Simulation summary

DFT-r2SCAN gives ZrSi$_5$C$_2$Ge$_4$ [Cm] an enthalpy of formation of 0.10 eV/atom.
DFT-PBE gives MnCoPd [P3m1] an enthalpy of formation of 0.10 eV/atom.
r2SCAN+D3(BJ) predicts that Al$_8$Te$_2$Se$_3$S$_3$ [Cm] has an enthalpy of formation of -0.76 eV/atom.
DFT (LDA) predicts that ordered InP$_{0.2}$As$_{0.8}$ [R3m] (remark: doubtful: it includes the strain energy of another functional's geometry) has an enthalpy of formation of -0.20 eV/atom.
PET-OMat-S (machine-learned potential) predicts that Ag$_3$Cu$_2$NiAl$_2$ [Amm2] has an enthalpy of formation of -0.08 eV/atom.
DFT-PBEsol predicts that Sn$_6$C [P$\bar{3}$1c] (remark: doubtful: it includes the strain energy of another functional's geometry) has an enthalpy of formation of 0.43 eV/atom.
PET-MAD-S 1.6 (machine-learned potential) predicts that HfTiGe2 [Amm2] has an enthalpy of formation of -0.45 eV/atom.
DFT-PBE predicts that NbIrCoNi [Pmmm] has an enthalpy of formation of -0.37 eV/atom.
DFT-PBEsol gives rutile-type ZrO$_2$ (remark: doubtful: it includes the strain energy of another functional's geometry) an enthalpy of formation of -3.47 eV/atom. Experiment gives ZrO2 (monoclinic, P21/c) a formation enthalpy of -258.1 kcal/mol.
DFT (LDA) gives IrNi$_3$Si$_8$ [P4/mmm] an enthalpy of formation of -0.50 eV/atom.
DFT (LDA) predicts that Ge$_2$Ga$_2$Se$_5$ [P$\bar{3}$m1] has an enthalpy of formation of -0.34 eV/atom.
PBE+D3(BJ) predicts that SnBi$_2$Sb$_2$Te$_7$ [P$\bar{3}$m1] has an enthalpy of formation of -0.20 eV/atom.
DFT (LDA) predicts that AuVO$_2$ [R$\bar{3}$m] (in the ferromagnetic phase) (remark: doubtful: it includes the strain energy of another functional's geometry) has an enthalpy of formation of -1.81 eV/atom.
DFT (LDA) predicts that LiNbO3 [Amm2] has an enthalpy of formation of -2.86 eV/atom. Measurements on LiNbO3 (hexagonal, R3c) find a formation enthalpy of -2.8299 eV/atom (298 K).
SCAN gives Ba$_2$CuS$_3$ [P$\bar{6}$] (remark: doubtful: it includes the strain energy of another functional's geometry) an enthalpy of formation of -1.30 eV/atom.
DFT-r2SCAN predicts that HfTiO4 [R-3m] has an enthalpy of formation of -3.45 eV/atom. Measurements on HfTiO4 (orthorhombic alpha-PbO2 type, disordered, Pbcn) find a formation enthalpy of -2034 kJ/mol (powder, 298 K, oxide-melt solution calorimetry with tabulated oxide enthalpies).